DFT results

SbGaSe2Te (space group Cm, No. 8) was studied in PBE+D3(BJ), where its shortest distance from Ga to its first shell of neighbours equals 2.614 Å and its longest distance from Ga to its first shell of neighbours equals 2.812 Å.
PbGe4Si7 (space group Cm) was studied in DFT-PBEsol, where its calculated band gap equals 0.00 eV.
Y2InN3 (space group Immm, No. 71) was studied in MS2 (remark: doubtful), where its hole mass (harmonic mean over directions) equals 0.616 m_e.
InMnO3 (space group P63/mmc, No. 194) (biaxial ε∥ = -1.6%, (0001) plane) was studied in PET-OMat-S (machine-learned potential) (remark: not the ground state), where its energy relative to the unstrained cell equals 5.434 meV/atom and its mean in-plane stress, positive in tension equals -4.591 GPa.
Ni5Al3 (space group Cmmm, No. 65) (biaxial ε∥ = -2%, (001) plane) was studied in DFT-PBEsol (remark: doubtful: the k-mesh, or the interpolation on it, may be too coarse), where its density of states within about 0.2 eV of the Fermi level equals 0.484 states/eV per atom.
ordered In0.5Al0.5As0.5P0.5 (space group Pmm2, No. 25) was studied in PBE+D3(BJ), where its energy of formation equals -0.34 eV per atom.
Au3CdPb (space group P3m1, No. 156) (uniaxial strain ∥ [11-20]: -0.5%) was studied in DFT-PBEsol, where its lattice constant a equals 4.615 Å, its lattice constant c equals 5.858 Å, its density equals 14.06 g/cm³, its mean distance to the nearest neighbour equals 2.816 Å, its shortest distance from Pb to its first shell of neighbours equals 2.853 Å and its longest distance from Pb to its first shell of neighbours equals 3.468 Å.
ordered Si0.5Ge0.5 (space group Imm2, No. 44) was studied in SevenNet-0 (machine-learned potential), where its bulk modulus equals 70 GPa.
Na6SiS (space group P-6m2, No. 187) was studied in PET-OMat-S (machine-learned potential), where its lowest optical phonon at the zone centre (negative if imaginary) equals 60.68 cm⁻¹.
Within DFT-PBEsol, W2TiReS8 (space group P3m1, No. 156) is found to have a largest spin moment on one atom of 0.303 μB.
TaWC2 (space group P4/mmm, No. 123) (+1.5% (001) biaxial strain, out-of-plane dimension fixed) was studied in DFT-PBEsol (remark: without LO-TO splitting), where its top optical phonon equals 621 cm⁻¹.
Mn3Co6Ga2Ge (space group P-3m1) (-1.5% uniaxial strain along [11-20]) was studied in MACE-MPA-0 (machine-learned potential), where its volume equals 11.7 Å³ per atom.
RuCuNi (space group P3m1, No. 156) was studied in DFT-PBE, where its energy of formation equals 0.17 eV per atom.
Within DFT-r2SCAN, Ru2Co3Ni3 (space group P-4m2, No. 115) (lattice parameters set to Fe2Co3Ni3 values) is found to have a net moment of 1.28 μB per atom.
ordered In0.2Ga0.4Al0.4N (space group Cm, No. 8) (uniaxial [001] strain of +2.4%, laterally clamped) was studied in DFT-PBEsol (remark: doubtful), where its hole mass (harmonic mean over directions) equals 0.925 m_e.
Within MACE-MPA-0 (machine-learned potential), La2Ag4TlCd (space group P4/mmm, No. 123) is found to have a shear modulus (Hill average) of 13.25 GPa, a Young's modulus (Hill average) of 36.71 GPa, an elastic constant C11 of 72.54 GPa, an elastic constant C12 of 41.12 GPa, an elastic constant C13 of 46.48 GPa and an elastic constant C33 of 68.26 GPa.
CoNi (space group P63/mmc) was studied in DFT-PBEsol, where its volume equals 10.4 Å³ per atom.
zinc-blende indium monophosphide (space group F-43m, No. 216) (+2.4% (110) biaxial strain, out-of-plane dimension fixed) was studied in DFT-PBE (remark: doubtful: the gap is so narrow that the bands may be crossed or inverted), where its calculated band gap equals 0.13 eV. Experimentally, unstrained InP (F-43m) has a band gap of 1.34 eV (298 K).
Within PET-OMat-S (machine-learned potential), TiV2NbO8 (space group Cmmm) (-1.5% biaxial strain in the (001) plane, other dimensions held) is found to have an energy relative to the unstrained cell of 6.687 meV/atom and a mean in-plane stress, positive in tension of -6.570 GPa.
Within SevenNet-l3i5 (machine-learned potential), ordered CuCoAs0.5Sb0.5 (space group P4mm, No. 99) (uniaxial strain ∥ [110]: +0.75%) is found to have an energy relative to the unstrained cell of 0.173 meV/atom and a uniaxial stress, positive in tension of 0.506 GPa.
Within DFT-PBE, Ti3V3C2N4 (space group C2/m, No. 12) (biaxial ε∥ = +1.2%, (001) plane) is found to have a lattice constant a of 10.02 Å, a lattice constant b of 3.011 Å, a lattice constant c of 8.354 Å, a density of 5.481 g/cm³, a mean distance to the nearest neighbour of 2.043 Å and a shortest distance from Ti to its first shell of neighbours of 2.048 Å.
Within DFT-r2SCAN, TiVGe4 (space group F222, No. 22) is found to have a volume of 15.2 Å³ per atom.
w-aluminium nitride was studied in DFT (LDA), where its elastic Debye temperature equals 942.6 K. In experiments on it, the Debye temperature is 950 K (wurtzite, 0 K, calorimetric).
GeSnPCl (space group R3m, No. 160) was studied in PET-OMat-S (machine-learned potential) (remark: doubtful: it relaxed to a cell whose proportions differ from the given one's by over 8%), where its shear modulus (Hill average) equals 10.49 GPa, its Young's modulus (Hill average) equals 26.58 GPa, its elastic constant C11 equals 49.72 GPa, its elastic constant C12 equals 19.48 GPa, its elastic constant C13 equals 12.98 GPa and its elastic constant C33 equals 15.44 GPa.
Within GW (G0W0@PBE), ordered AlAs0.5Sb0.5 (space group P-4m2, No. 115) (uniaxial strain ∥ [110]: -1%) is found to have a calculated band gap of 1.19 eV.
perovskite potassium trifluoronickelate (space group Pm-3m, No. 221) (biaxial ε∥ = +1.6%, (001) plane) was studied in DFT-PBE (remark: doubtful), where its volume equals 13.4 Å³ per atom.
Within Stillinger-Weber (force field), a sheet of MoSe2 (-1% biaxial strain in its plane) (remark: without LO-TO splitting) is found to have a top optical phonon of 403 cm⁻¹.
cubic disilver oxide (uniaxial strain ∥ [110]: +1.5%) was studied in DFT-PBE (remark: without LO-TO splitting), where its top optical phonon equals 519 cm⁻¹. In the lab, unstrained Ag2O (Pn-3m) shows a highest zone-centre phonon of 540 cm⁻¹ (powder, 300 K, far-infrared absorption).
Within DFT-r2SCAN, Mn3Ni2AgP3 (space group Amm2, No. 38) is found to have a net moment of 1.03 μB per atom.
Within vdW-DF-cx, Sn2InTaO6 (space group P4/mmm, No. 123) (lattice parameters set to Pb2InTaO6 values) is found to have a calculated smallest direct gap of 1.787 eV.
face-centered cubic zirconium was studied in DFT-PBE, where its density of states within about 0.2 eV of the Fermi level equals 1.511 states/eV per atom, its mean Fermi velocity equals 4.801 10⁵ m/s and its energy relative to the bcc structure equals -41.01 meV/atom.
MgScS2I (space group I-4m2, No. 119) was studied in GW (G0W0@PBE), where its calculated band gap equals 3.79 eV.